r²SCAN predicts that Fe₄CoB₂P in I4/mcm has a volume per atom of 9.5 Å³/atom.
r2SCAN+rVV10 predicts that a (021) slab of ThSn₂ in Cmcm has an E_vac − E_F of 4.37 eV.
GGA-PBEsol gives a (130) slab of Ti₄GeN₂ in Cmcm an E_vac − E_F of 3.85 eV.
r²SCAN predicts that MgCdZn₂Te₄ in I-4 has a mass per unit volume of 5.14 g cm⁻³, an energy relative to competing phases of 10 meV/atom and an E_coh of 2.53 eV atom⁻¹.
r²SCAN gives TmAgW2O8 in C2/m a formation energy per atom of -2.49 eV atom⁻¹.
r2SCAN with independent particles and HSE06's gap, where absorption reaches 1 per μm predicts that Zn₂GeO₄ in R-3 (gap: own, wavelength: 589, thickness: 500) has an E(α = 1 μm⁻¹) of 4.11 eV.
r²SCAN predicts that Zr₅CuSn₃ in P6₃/mcm has a total magnetic moment per atom of 0.00 μB/atom.
r²SCAN gives HfO₂ in Pbcn a shear modulus of elasticity of 83 GPa and a Young's modulus E of 217 GPa. Experiment gives HfO2 (P21/c) a shear modulus of 109.2 GPa (powder, sonic resonance at room temperature). Experiment gives HfO2 (monoclinic, P21/c) a Young's modulus of 240 GPa (298 K).
Meep, on r2SCAN with the gap of HSE06 gives CsSbO₃ in R-3 an efficiency η of a metalens zone (λ = 365 nm) of 39 %.
r2SCAN+rVV10 predicts that BiAsTeSe₂ in R3m has a shear modulus of elasticity of 22 GPa and a Young's modulus E of 55 GPa.
r2SCAN's bands fitted to HSE06's (with spin-orbit coupling) predicts that SbAsTe3 in C2/m has a bandgap of the input band structure (HSE06 with SOC) of 0.35 eV.
r2SCAN+rVV10 predicts that ScSb in P6₃/mmc has a mass per unit volume of 5.45 g cm⁻³, an energy relative to competing phases of -197 meV/atom, an E_coh of 4.63 eV atom⁻¹ and a DOS(E_F) of 0.17 per eV per atom. Measurements on ScSb (Fm-3m) find a cohesive energy of 774 kJ/mol, or 4.01 eV per atom (heats of formation).